Computed values

formula, space group, case, functional, remark, result, lab value
trigonal CN₇V₂W₆, "P3m1, trigonal", "point defect P_N (site 7 of 7), x_P = 14.3%", vdW-DF3-opt1, -, electronic DOS in a window of about ±0.4 eV centered on the Fermi energy 0.448 states/eV per atom, -
B2 RuAl, Pm-3m, "Mo substituting for Al, 1 in 16", MACE-MPA-0 (machine-learned potential), -, substitution energy 0.57 eV, -
Mg2Hf2Pt3, R3m, "neutral Hf-on-Mg antisite (13-fold site), 28-atom cell", PBEsol, -, electronic DOS in a window of about ±0.4 eV centered on the Fermi energy 0.540 states/eV per atom, -
orthorhombic ordered Sn₀.₂₅Si₀.₂₅Ge₀.₅, "Pmc2₁, orthorhombic", "point defect Pb_Sn (site 1 of 2), 1 out of 8", LDA, doubtful: it includes the strain energy of another functional's geometry, substitution energy 0.56 eV, -
monoclinic SSe₂Zn₃(010) surface, "Cc, monoclinic", 5.9 Å thin film, HSE06, -, VBM depth below vacuum 6.33 eV, -
Cd2ZnSSe2, Cmc21, "(110) surface, 18.6 Å film", HSE06, -, theoretical Eg^dir 1.733 eV, -
CrVO4-type PVO4, Cmcm, -, r2SCAN+D3(BJ), not the ground state, maximum spin magnetic moment on a single atom 1.644 Bohr magnetons, "ordered moment = 0.8 μB (for V, at 2 K, by neutron diffraction, on a powder)"
orthorhombic Ge₂Zn₂Zr(100) surface, "Cmcm, orthorhombic", 7.6 Å thin film, PBEsol, -, electronic DOS in a window of about ±0.2 eV centered on the Fermi energy 0.466 states/eV per atom, -
K2PtSb2, Cmcm, -, HISS, -, theoretical bandgap energy 1.31 eV, -
tetragonal O₂RbSc, "I4̄2d, tetragonal", -, PBEsol, -, CBM effective mass 0.45 m0, -
tetragonal ordered Sr₀.₅Ca₀.₅Ag(110) surface, "P4/mmm, tetragonal", 8.0 Å thin film, HSE06, doubtful, electronic DOS in a window of about ±0.2 eV centered on the Fermi energy 0.695 states/eV per atom, -
orthorhombic AuFe₂Pd₆, "Fmmm, orthorhombic", -, PBEsol, -, formation energy per atom -0.07 eV per atom, -
orthorhombic silver tetrathiophosphate, "Pmn2₁, orthorhombic", "vanadium dopant on a P site, 1 out of 4", LDA, -, theoretical width of the largest electronic gap close to EF 0.922 eV; theoretical E_gap (HOMO-LUMO) 0.922 eV, "undoped Ag3PS4 (Pmn21): optical gap = 2.43 eV (at room temperature, by diffuse reflectance)"
Mg2YAu, F-43m, "neutral Mg-on-Y antisite, 32-atom cell, from the pure elements", PBEsol, -, defect formation enthalpy ΔHf 1.14 eV, -
orthorhombic Ni₂Pt, "Cmcm, orthorhombic", -, r2SCAN, -, total magnetic moment per atom 0.66 Bohr magnetons per atom, -
rhombohedral CNbTi, "R3m, rhombohedral", -, HSE06, doubtful: it includes the strain energy of another functional's geometry, formation energy per atom -0.67 eV per atom, -